DFT results

Task: estimate the BLYP result for NbV2MoS6 in R3 (+1% biaxial strain in the (0001) plane) (remark: doubtful: it relaxed to a cell whose proportions differ from the given one's by over 8%).
Answer: magnetic moment 0.29 Bohr magnetons per atom

Q: What does LDA give for TaMoIrCo5 in Amm2?
A: The magnetic moment is 0.00 Bohr magnetons per atom.

Q: What does LDA give for MnFe2Ni9 in P4/mmm?
A: The magnetic moment is 1.16 Bohr magnetons per atom.

Q: What does PBEsol give for FeCo in R-3m (in the FePd lattice)?
A: The magnetic moment is 2.22 Bohr magnetons per atom.
In the lab, unstrained FeCo (CuZn type, Pm-3m) shows a saturation moment per atom of 2.35 μB (0 K, ordered state).

Task: estimate the r2SCAN result for CaMnCo4O8 in F-43m.
Answer: magnetic moment 0.36 Bohr magnetons per atom

Q: What does HSEsol give for Mn3SnAs in R-3m (remark: not the ground state)?
A: The magnetic moment is 0.00 Bohr magnetons per atom.

Task: estimate the r2SCAN result for Ba3CoO4F in I4/mcm.
Answer: magnetic moment 0.00 Bohr magnetons per atom

Task: estimate the PBE result for a sheet of MnGaAlS4 (+4.5% uniaxial strain in its plane, at right angles to a shortest lattice vector, other dimensions held).
Answer: magnetic moment 0.65 Bohr magnetons per atom

Q: What does r2SCAN give for TaVS2Se2 in P3m1 (at 1.5 GPa)?
A: The magnetic moment is 0.16 Bohr magnetons per atom.

Q: What does PBE give for Mn2NCl in P3m1?
A: The magnetic moment is 0.91 Bohr magnetons per atom.

Q: What does LDA give for Mn2PdAu in Fm-3m (remark: not the ground state)?
A: The magnetic moment is 2.04 Bohr magnetons per atom.

Q: What does PBE+U give for AgCrVO5 in Pmn2_1?
A: The magnetic moment is 0.25 Bohr magnetons per atom.

Task: estimate the HSEsol result for KTi2TaO6 in P4mm (in the KSc2TaO6 lattice).
Answer: magnetic moment 0.19 Bohr magnetons per atom

Task: estimate the PBEsol result for MnFePtPd in Pmmm (in the MnFePtNi lattice).
Answer: magnetic moment 0.00 Bohr magnetons per atom

Task: estimate the LDA result for a sheet of FeCoO4 (+1% biaxial strain in its plane) (remark: doubtful).
Answer: magnetic moment 0.47 Bohr magnetons per atom

Q: What does rVV10 give for VNbS4 in P-6m2 (remark: doubtful)?
A: The magnetic moment is 0.20 Bohr magnetons per atom.

Task: estimate the PBEsol result for AlCNi3 in Pm-3m (in the MgCNi3 lattice).
Answer: magnetic moment 0.00 Bohr magnetons per atom

Task: estimate the PBEsol result for FeCoTe2 in Imm2.
Answer: magnetic moment 0.38 Bohr magnetons per atom

Q: What does PBE give for LaCrGe3 in P6_3/mmc (ferromagnetic (10-10) planes stacked antiferromagnetically)?
A: The magnetic moment is 0.00 Bohr magnetons per atom.
In the lab, LaCrGe3 (hexagonal, P63/mmc) shows a saturation moment per atom of 0.24 μB (magnetization).

Q: What does LDA give for a free-standing 2D crystal of VS2 (remark: doubtful: the smearing may have much effect on the result)?
A: The magnetic moment is 0.00 Bohr magnetons per atom.

Task: estimate the PBEsol result for FeCo3 in P4/mmm.
Answer: magnetic moment 1.87 Bohr magnetons per atom

Q: What does PBEsol give for MnFePd6 in Fm-3m (in the MnFeNi6 lattice)?
A: The magnetic moment is 0.98 Bohr magnetons per atom.

Q: What does PBE give for L12 Fe3Ni in Pm-3m?
A: The magnetic moment is 2.07 Bohr magnetons per atom.

Task: estimate the PBE result for MnCo6Pt in P4/mmm (remark: doubtful).
Answer: magnetic moment 0.70 Bohr magnetons per atom